Calculated properties

| formula | symmetry | case | theory | result | observed |
|---|---|---|---|---|---|
| CaAuSb | P63mc | - | SevenNet-l3i5 (machine-learned potential) | cell volume per atom 25.2 Å³/atom | CaAuSb (P63/mmc): volume = 23.85 Å³/atom (diffraction) |
| Au2In2BiSb | R3m | - | DFT (PBEsol) | E_f -0.10 eV atom⁻¹ | - |
| MgCdHgZnTe4 | Pm | - | r2SCAN-L | cell volume per atom 33.3 Å³/atom | - |
| monoclinic Ga2S3 | Cc | -1.5% uniaxial strain along [010], other dimensions held | r2SCAN meta-GGA | frequency of the lowest Γ-point optical mode (negative values denote imaginary frequencies) 73.02 cm-1 | - |
| Sr2Au2ZnSi5 | Amm2 | +0.5% uniaxial strain along [100] | MACE-MPA-0 (machine-learned potential) | frequency of the lowest Γ-point optical mode (negative values denote imaginary frequencies) 60.84 cm-1 | - |
| Li2CdSnS4 | I-42m | -1.5% (001) biaxial strain | r2SCAN+D3(BJ) | calculated lowest direct band-gap energy E_dir 2.421 eV | unstrained Li2CdSnS4 (Pmn21): optical gap = 3.26 eV (diffuse-reflectance spectroscopy) |
| TiCrNiAl | F-43m | ε_[001] = -2.4%, uniaxial | r2SCAN meta-GGA | maximum site-projected spin moment 3.577 Bohr magnetons; energy relative to the unstrained structure 2.430 meV/atom; uniaxial stress (tension positive) -2.387 GPa | - |
| SrZn2GaSi | I4mm | ε_[100] = +1.6%, uniaxial | MS0 | cell volume per atom 19.6 Å³/atom | - |
| TiIrGe | P-6m2 | +1.5% uniaxial strain along [0001], other dimensions held | r2SCAN meta-GGA | mean nearest-neighbor separation 2.588 angstrom; minimum distance from Ti to its nearest neighbors 2.854 angstrom; longest Ti bond length in the first coordination shell 2.908 angstrom | - |
| NiCu4 | I4/m | +2.4% (001) biaxial strain | optPBE-vdW | cell volume per atom 12.0 Å³/atom | - |
| Ga2AlAsSb2 | Imm2 | - | DFT (PBEsol) | cell volume per atom 26.6 Å³/atom | - |
| RbK2TeF | P4/mmm | - | HSE06 hybrid DFT | lattice parameter a 5.353 angstrom; c lattice constant 5.458 angstrom; ρ_calc 3.295 g/cc; mean nearest-neighbor separation 2.909 angstrom | - |